First-principles data

Formula; Space group; System; Functional; Remark; Result; measured
Y5Sb4Se; Immm; (010) surface; r²SCAN+rVV10; -; surface energy 0.7 J/m²; -
W23RuRh48; Pm; -; r²SCAN; -; "shear modulus 149 GPa; Young's modulus 384 GPa"; -
Ho5SbTe5; C2/m, No. 12; -; r²SCAN+rVV10; -; energy of the cheapest swap of two unlike atoms 0.48 eV; -
TlPrTe2; R-3m; -; r²SCAN+rVV10; -; volume 36 Å³ per atom; -
Mg7RhMo16O32; I-42m, No. 121; -; r²SCAN+U; -; volume 12 Å³ per atom; -
Ba3Si4P6; P2_1/m, No. 11; -; r²SCAN; -; volume 24 Å³ per atom; volume = 23.99 Å³/atom (diffraction)
Ho3Co4Ga4(310) surface; I-43m, No. 217; no spin; r²SCAN; -; surface energy 1.7 J/m²; -
Ag2CdSnSeS3(001) surface; Cm, No. 8; -; r²SCAN; may be polar; surface energy 0.9 J/m²; -